Simulation summary

MoIr2Cu (P4/mmm) | DFT-LDA | DOS near E<sub>F</sub> (about ±0.2 eV) 0.840 states/eV per atom | avg. Fermi velocity v<sub>F</sub> 5.220 10⁵ m/s
Co1 Ni1 Ru1 W1 (Pmmm, no. 47) | PET-OMat-S (machine-learned potential) | polycrystalline shear modulus in the Voigt-Reuss-Hill approximation 125.4 GPa | Hill Young's modulus E<sub>H</sub> 323.2 GPa | ν<sub>H</sub> 0.289 | longitudinal sound velocity v<sub>l</sub> (polycrystalline) 5.664 km/s | polycrystalline transverse sound velocity 3.088 km/s | elastic Debye temperature θ<sub>D</sub> 439.4 K
PtSn2S5Se (P3m1) | GGA-PBEsol (remark: doubtful: the gap is so narrow that the bands may be crossed or inverted) | calculated minimum direct band gap 0.939 eV
Al3 Zr2 (P4/m, no. 83) | optB88-vdW | atomic volume 18.7 Å³ per atom
ordered Cd<sub>0.25</sub>Zn<sub>0.75</sub>S (R3m, no. 160), external pressure of 0.5 GPa | HSE12 | calculated minimum direct band gap 3.039 eV; vs expt.: Cd0.25Zn0.75S (alloy, P63mc): band gap 3.2 eV (film, optical absorption)
Ag1 Ga1 Pd1 Pt1 (I4/mmm, no. 139), (001) biaxial strain, ε<sub>∥</sub> = +2%, ε<sub>⊥</sub> = 0 | GGA-PBEsol (remark: without LO-TO splitting) | highest-frequency Γ mode without LO–TO splitting 213 cm-1
Sn5Pb4Si (R3m) | rSCAN | DOS near E<sub>F</sub> (about ±0.2 eV) 0.180 states/eV per atom
SrCaCdAsSb (Cmc21) | WC (remark: doubtful: it includes the strain energy of another functional's geometry) | formation energy per atom -0.92 eV/atom
Mo3 S4 Se1 Te1 (Cm, no. 8) | rVV10 | harmonic average of the effective mass of holes over crystal directions 0.952 m₀ | polycrystalline shear modulus in the Voigt-Reuss-Hill approximation 30.36 GPa | Hill Young's modulus E<sub>H</sub> 76.03 GPa | ν<sub>H</sub> 0.252
Ba2 Mo1 O6 Sr1 (Fm-3m, no. 225) | TASK | calculated minimum direct band gap 3.062 eV
Ag1 Au4 Ni1 (P4/mmm, no. 123) | EAM (force field) | c<sub>44</sub> 50.77 GPa | ν<sub>H</sub> 0.393 | longitudinal sound velocity v<sub>l</sub> (polycrystalline) 3.387 km/s | polycrystalline transverse sound velocity 1.420 km/s | elastic Debye temperature θ<sub>D</sub> 190.0 K
MnP-type NiSi (Pnma) | PET-OMAD-S (machine-learned potential) | wavenumber of the lowest-lying optical phonon at the Brillouin zone centre (negative if imaginary) 153.4 cm-1
Hg1 Mg2 S8 Zn5 (P3m1, no. 156) | PBEsol+D3(BJ) | formation energy per atom -0.93 eV/atom
Hf2 N1 Zr1 (Cmmm, no. 65) | GGA-PBEsol | wavenumber of the lowest-lying optical phonon at the Brillouin zone centre (negative if imaginary) 119.8 cm-1 | e-ph coupling constant 0.247 | conduction-electron mean free path at 300 K 9.180 nm
Ge1 Mg1 O4 Pb1 (Pmc2<sub>1</sub>, no. 26) | DFT-LDA (remark: doubtful: the cell isn't fully relaxed) | atomic volume 12.4 Å³ per atom
Cs2 Li1 Na1 Te2 (P-4m2, no. 115) | DD-PBE0+SOC | calculated band-gap energy 3.30 eV
NiAs-type SnCu (P63/mmc), +2.4% biaxial strain in the (10-10) plane | optB88-vdW | wavenumber of the lowest-lying optical phonon at the Brillouin zone centre (negative if imaginary) 87.76 cm-1
Mg2ZrO4 (C2/m) | PBEsol+U | harmonic average of the effective mass of holes over crystal directions 0.953 m₀ | polycrystalline shear modulus in the Voigt-Reuss-Hill approximation 55.84 GPa | Hill Young's modulus E<sub>H</sub> 146.8 GPa | ν<sub>H</sub> 0.315 | longitudinal sound velocity v<sub>l</sub> (polycrystalline) 7.471 km/s
Al1 As3 Ga1 In2 Sb1 (Cm, no. 8) | SevenNet-0+D3(BJ) (machine-learned potential) | elastic Debye temperature θ<sub>D</sub> 215.6 K
Ag2 Mg1 Se4 Zr1 (I-42m, no. 121) | HSE | atomic volume 27.7 Å³ per atom
Ti2Rh2AsP (P-4m2) | HSE | wavenumber of the lowest-lying optical phonon at the Brillouin zone centre (negative if imaginary) 150.4 cm-1
N6 Nb1 Ta1 Zn4 (C2, no. 5) | GGA-PBEsol | wavenumber of the lowest-lying optical phonon at the Brillouin zone centre (negative if imaginary) 78.06 cm-1 | mean high-frequency relative permittivity 7.866 | n<sub>avg</sub> (long-wavelength limit, mean over directions) 2.805
Ir2 Mg4 Sc3 Y1 (Amm2, no. 38), biaxial ε<sub>∥</sub> = -0.75%, (010) plane | MS-B86bl | atomic volume 21.9 Å³ per atom
chalcopyrite zinc tin phosphide, -0.8% uniaxial strain parallel to [001] | GGA-PBEsol (remark: without LO-TO splitting) | highest-frequency Γ mode without LO–TO splitting 351 cm-1